PBE+D3(BJ) predicts that a Va$_{\mathrm{Zn}}^{×}$ center in ZnMgO$_2$ (P3m1) (supercell size: 36 atoms) has a cell spin magnetic moment of 2 Bohr magnetons and a largest on-site spin moment of 0.303 Bohr magnetons.

GGA-PBE predicts that the (11-20) surface of ZnInAlO4 (R3m) (4.9 Å film) has a surface energy of 1.1 J m⁻².

GGA-PBEsol gives the (10-10) surface of SnGe (P63mc) (3.7 Å film, hydrogen-capped) a surface energy referenced to the bulk and molecular H$_2$ of 0.332 J m⁻².

PET-OMat-S+D3(BJ) (machine-learned potential) predicts that a Va$_{\mathrm{S}}^{×}$ center in WSSe (R3m) (36-atom simulation cell, with respect to the elemental phases) has a defect formation energy of 3.7 eV.

r²SCAN predicts that W$_2$Ti (Cmmm) has a cell volume per atom of 16 Å3/atom.

GGA-PBEsol predicts that the (100) indium oxide surface (C2/m) (5.8 Å thick layer) has a surface energy of 0.8 J m⁻².

GGA-PBE gives the (100) surface of Ta2Se (P4/nmm) (5.0 Å film) an average DOS within approximately ±0.2 eV of the Fermi level of 0.691 states/eV per atom.

GGA-PBEsol predicts that the (110) surface of NiCu (Pm-3m) (11.8 Å film) (remark: doubtful) has an average DOS within approximately ±0.2 eV of the Fermi level of 1.306 states/eV per atom and a near-E$_F$ spin polarization of -57.68 %.

r²SCAN gives the (10$\bar{1}$1) SnGe$_2$ surface (P$\bar{3}$m1) (3.5 Å thick hydrogen-passivated film) an E$_{vac}$ − E$_{CBM}$ of 4.5 eV.

GGA-PBE predicts that the (001) pseudobrookite magnesium dititanate surface (10.0 Å thick layer) has an E$_{vac}$ − E$_{CBM}$ of 3.9 eV.

GGA-PBEsol gives the (11-20) surface of Ti2Pt2GeSi (R3m) (10.4 Å film) an ionisation energy of 4.3 eV.

GGA-PBE predicts that a P$_{\mathrm{As}}$ center (site 1 of 2) in Ga$_2$NAs (P3m1) (substituted fraction x = 1/8) has a cell parameter a of 3.640 Å, a unit-cell edge length c of 11.99 Å, an average distance from the dopant site to its 4 nearest neighbors of 2.312 Å and a per-atom volume change ΔV/V$_0$ of -1.008 %.

r²SCAN predicts that the (110) Cu$_2$Co surface (C2/m) (9.4 Å thick layer) has a net spin moment of 0.6 μB/atom.

HSE06@PBE gives a neutral C vacancy (next to 2 Ge and 1 Sn) in a sheet of SnGeC2 (32-atom cell) (remark: doubtful) a calculated widest gap in the density of states around E$_F$ of 0.957 eV.

HSE06@PBE gives the (11$\bar{2}$0) AlGaPSb surface (R3m) (8.3 Å thick layer) a calculated band gap of 1.5 eV.

GGA-PBE predicts that a Va$_{\mathrm{Ti}}^{×}$ center in Ru$_2$NbTi (P4/mmm) (supercell size: 32 atoms) has an average outward movement of the atoms coordinating the defect site of 0.022 Å and a greatest distance moved by any host atom of 0.089 Å.

GGA-PBE gives WTiAgNaO$_6$ (R3) a K$_0$ of 115 GPa.

LDA predicts that a P$_{\mathrm{Si}}$ center (next to 4 C) in GeSi$_3$C$_3$Sn (Cm) (P doping level: 8.33%) has an average DOS within approximately ±0.4 eV of the Fermi level of 0.139 states/eV per atom.

Experimentally, bulk InF3 (R-3c) has a band gap of 8.2 eV. HSE06@PBE predicts that the (11$\bar{2}$0) indium fluoride surface (R$\bar{3}$c) (13.5 Å thick layer) has a calculated band gap of 5.2 eV.

GGA-PBE predicts that a Va$_{\mathrm{Mo}}^{×}$ center in ReMo (R$\bar{3}$m) (32-atom cell, Mo-rich growth conditions) has a defect formation energy of 2.2 eV.

HSE gives a sheet of Pd2Pt2Br7Cl an ionisation energy of 6.9 eV.

GGA-PBEsol gives a sheet of Bi4Sb2Te6S3 a mean NN distance of 2.881 Å, a thickness d from the bottommost to the topmost atom of 7.537 Å, a cell parameter a of 4.178 Å, a lattice constant b of 21.74 Å, a mean nearest-neighbour (NN) distance of tellurium for a coordination number of 3 of 3.045 Å and a mean nearest-neighbour (NN) distance of sulfur for a coordination number of 3 of 2.800 Å.

GGA-PBE predicts that a neutral Al vacancy in Ga2AlAs3 (P3m1) (54-atom cell) has a calculated widest gap in the density of states around E$_F$ of 0.380 eV and a calculated occupied-unoccupied gap of 0.000 eV.

PBEsol+D3(BJ) gives an isolated sheet of BiSbSeTe$_2$ (P2$_1$/m) (1-layer-thick film) an ionisation energy of 5.4 eV.

PET-OMat-S (machine-learned potential) gives Si$_4$Sn$_3$Ge (P$\bar{4}$3m) a Voigt–Reuss–Hill shear modulus of 37.38 GPa, an E$_{VRH}$ of 91.74 GPa, a maximum zone-centre vibrational frequency of the computational cell of 349.4 1/cm, an energy of mixing ΔE$_{mix}$ (reference states: SiSn and SiGe, both in space group F$\bar{4}$3m) of 22.09 meV atom⁻¹, a Hill-averaged Poisson ratio of 0.227 and a Vickers hardness H$_V$ from an empirical formula of 5.644 GPa.

GGA-PBEsol predicts that a Ta$_{\mathrm{V}}$ center in half-Heusler CoVSb (substituted fraction x = 1/8) has a cell spin magnetic moment of 7.995 Bohr magnetons and a largest on-site spin moment of 1.469 Bohr magnetons.

LDA (VWN) gives TiHfSiGe (Pmmm) (remark: doubtful: it includes the strain energy of another functional's geometry) an energy of mixing ΔE$_{mix}$ (reference states: Ti$_2$SiGe and Hf$_2$SiGe, both in space group Pmmm) of 12.91 meV atom⁻¹.

PW91 gives the (110) strontium surface (Im$\bar{3}$m) (13.2 Å thick layer) (remark: doubtful: it includes the strain energy of another functional's geometry) a surface energy of 0.4 J m⁻².

HSE gives PbK$_4$O$_4$ (P$\bar{1}$) a calculated band gap of 3.3 eV.

PET-OMat-S (machine-learned potential) predicts that the (110) CsCl-type SiRu surface (Pm$\bar{3}$m) (6.2 Å thick layer) has a surface energy of 1.6 J m⁻².

LDA gives trigonal antimony triiodide a hole effective mass (harmonic mean over directions) of 1.040 mₑ.

When undoped WMoS4 (alloy, P63/mmc) is measured, the band gap is 1.4 eV (photoluminescence at ambient conditions). LDA gives V substituting for W in WMoS4 (P-6m2) (1 in 4) (remark: doubtful) a calculated widest gap in the density of states around E$_F$ of 0.495 eV.